First-principles data

Within HSE06, Au₃Cu (I4/mmm) is found to have a bulk modulus K of 142 GPa.
Within PET-OMat-S (machine-learned potential), rock-salt zirconium nitride is found to have a bulk modulus K of 239 GPa. Experimentally, ZrN (Fm-3m) has a bulk modulus of 248 GPa.
vacancy-ordered double perovskite cesium hexabromoplatinate was studied in MACE-MPA-0 (machine-learned potential), where its bulk modulus K equals 10 GPa.
Within PET-OMat-S (machine-learned potential), Zr2Ti2Ag (Cmmm) is found to have a bulk modulus K of 90 GPa.
Sc₄As₃N (Pm3̄m) was studied in PET-OMat-S (machine-learned potential), where its bulk modulus K equals 90 GPa.
TaW₂Ti₄V₂ (C2/m) was studied in PBEsol, where its bulk modulus K equals 172 GPa.
Within PBEsol, Pd₅Sn (Pmmn) is found to have a bulk modulus K of 189 GPa.
Within SevenNet-l3i5 (machine-learned potential), strontium superoxide (C2/c) is found to have a bulk modulus K of 53 GPa.
Mo10CuAgAl4 (I-42m) was studied in SevenNet-0 (machine-learned potential), where its bulk modulus K equals 195 GPa.
ordered Ti₀.₂₅Zr₀.₇₅Ni (Pmmm) was studied in PET-OMat-S (machine-learned potential), where its bulk modulus K equals 132 GPa.
Within r2SCAN, Cu₂ZnPbS₂Se₂ (Fmm2) is found to have a bulk modulus K of 64 GPa.
Hf₃GeO₈ (I4̄2m) was studied in SevenNet-l3i5+D3(BJ) (machine-learned potential), where its bulk modulus K equals 217 GPa.
Within HSE06, KInSe₂ (R3̄m) (fixed AgInSe₂ cell) is found to have a bulk modulus K of 90 GPa.
Within PET-OMat-S (machine-learned potential), CaLi₂SiTe₄ (I4̄2m) is found to have a bulk modulus K of 25 GPa.
Within r2SCAN, SrMgPd₂Hg (I4̄m2) (fixed SrMgPd₂Zn cell) is found to have a bulk modulus K of 96 GPa.
vacancy-ordered double perovskite cesium tellurium bromide (Fm3̄m) was studied in PBEsol, where its bulk modulus K equals 12 GPa. In experiments on it, the bulk modulus is 14 GPa (powder, synchrotron X-ray diffraction to 10.3 GPa in neon).